Simulation summary

Formula; Space group; Method; Result; observed
wolframite-type magnesium molybdate; -; DFT-r2SCAN; volume 10.9 Å³ per atom; MgMoO4 (C2/m): volume 13.23 Å³/atom (293 K, diffraction)
BaSiO2(OH)2; Fdd2; DFT-PBE; volume 12.6 Å³ per atom; -
Sr3Cd2As4; C2/m; DFT-HSE06; calculated bandgap 0.00 eV; -
lead bismuth thorium nitride PbBiTh4N4; P4/mmm; r2SCAN+rVV10; volume 23.3 Å³ per atom; -
BiFeO4; P21212; r2SCAN+U; volume 11.9 Å³ per atom; -
cadmium vanadium oxide CdVO3; Pnma; DFT-r2SCAN; "shear modulus of elasticity 34 GPa; Young's modulus of elasticity 92 GPa"; -
cesium potassium copper oxide CsK2CuO2; P4_2/m; DFT-r2SCAN; net magnetization 0.00 Bohr magnetons per atom; -
BaAuTeF; P4/nmm; r2SCAN+rVV10; formation energy per atom -2.09 eV per atom; -
Mn2Co2RhAs; P-3m1; DFT-r2SCAN; volume 12.5 Å³ per atom; -
sodium hydride; Fm-3m; DFT-r2SCAN; formation energy per atom -0.29 eV per atom; formation enthalpy -56.3 kJ/mol (at 298 K, from a table of selected values)
(N3S4)(HSO4); P1; r2SCAN+D4; volume 15.8 Å³ per atom; -
CaGaSiN3; Cc; DFT-HSE06; volume 12.0 Å³ per atom; -
rocksalt cerium(III) nitride; -; DFT-r2SCAN; "ρ 7.81 g/cm^3; cohesive energy of the solid 6.08 eV per atom; electronic DOS g(E_F) 0.884 per eV per atom"; density 8.09 g/cm³ (cubic, theoretical), cohesive energy 293 kcal/mol (six-coordinate structure)
cesium iridium sulfide CsIrS2; R-3m; DD-r2SCANH with spin-orbit coupling; calculated bandgap 2.29 eV; -
calcium chromium niobium oxide Ca2CrNbO6; P2_1/c; DFT-PBE; "maximum local magnetic moment 2.26 μ_B; net magnetization 0.00 T; ferromagnetic stabilization energy relative to the lowest competing magnetic order -33 meV per magnetic atom"; -
ordered Na2Se0.5S0.5; P4/mmm; DFT-HSE06; calculated bandgap 3.20 eV; -